## BiSbSeTe2 [R3m, No. 160], nanosheet, 1 layer
HSE06@PBE results
remark: doubtful
ionization energy: 5.24 eV

## Na2MnCoAs2 [P-4m2, No. 115], neutral manganese vacancy, 24-atom cell, from the pure elements
DFT-PBEsol results
remark: doubtful
formation energy: 0.41 eV

## t-lanthanum niobate, (001) face, 5.9 Å film
DFT-r2SCAN results
theoretical minimum vertical band gap: 4.688 eV
lab value: LaNbO4 (C2/c): optical gap = 4.35 eV (from a fit that allows for excitons, at an unstated temperature, by diffuse reflectance, on a powder)

## indium antimonide
PET-OMAD-S (machine-learned potential) results
speed of sound (longitudinal, polycrystalline): 3.751 km/s
isotropic aggregate VS: 2.032 km/s
θD from elastic constants: 207.2 K
lab value: longitudinal speed of sound = 3.59 km/s (293 K), transverse speed of sound = 1.91 km/s (293 K), Debye temperature = 200 K (zincblende, 0 K)